PET-MAD-S 1.6 (machine-learned potential) run on calcium metagermanate perovskite [Pnma], ε_biax = -0.75% in the (100) plane finished: volume = 10.3 Å³ per atom [measured: unstrained CaGeO3 (Pnma): volume 10.32 Å³/atom (diffraction)]
PET-OMAD-S (machine-learned potential) run on NbMo [Pm-3m] finished: volume = 16.3 Å³ per atom